DFT results

DFT (PBEsol) predicts that monoclinic Ga3Ge2As2 in Cm, monoclinic has a volume of 23 A^3/atom.
DFT (r2SCAN) gives InAl4N5 in I-4m2 a K0 of 195 GPa.
DFT (r2SCAN) gives orthorhombic MoNiAl4 in F222, orthorhombic a D_calc of 5.14 g/cm3, a formation energy with respect to competing phases of 117 meV per atom, an E_coh per atom of 4.48 eV/atom and a total DOS at the Fermi energy of 0.01 per eV per atom.
DFT (r2SCAN) gives rhombohedral Lu2TlC in R-3m, rhombohedral a K0 of 81 GPa.
DD-r2SCANH with spin-orbit coupling predicts that Ruddlesden-Popper Ba2SnO4 in I4/mmm has a computed band gap of 5.5 eV.
When LiFeO2 (I41/amd) is measured, the ordered moment is 4.5 μB (tetragonal, for Fe, 77 K). r2SCAN+U gives γ-lithium iron(III) oxide in I4_1/amd, tetragonal a maximum local magnetic moment of 3.96 μB, a Js of 0.00 T and an energy by which FM order is favored over the best competing order of -176 meV per magnetic atom.
When RuO2 (P42/mnm) is measured, the volume is 10.46 Å³/atom (diffraction). hybrid DFT (HSE06) gives RuO2 in P42/mnm a volume of 10 A^3/atom.
r2SCAN+D4 predicts that PtGeS in Pca21 has a K0 of 152 GPa.